La3Co2Sn7 (Cmmm): calculated and measured properties

Volume. Calculations give 24.37 Å³/atom with r2SCAN+rVV10, 23.82 Å³/atom with DFT-PBEsol, 25 Å³/atom with SevenNet-l3i5 (machine-learned potential), 24.73 Å³/atom with DFT-r2SCAN and 24.94 Å³/atom with DFT-PBE. Measurements give 24.28 Å³/atom (diffraction).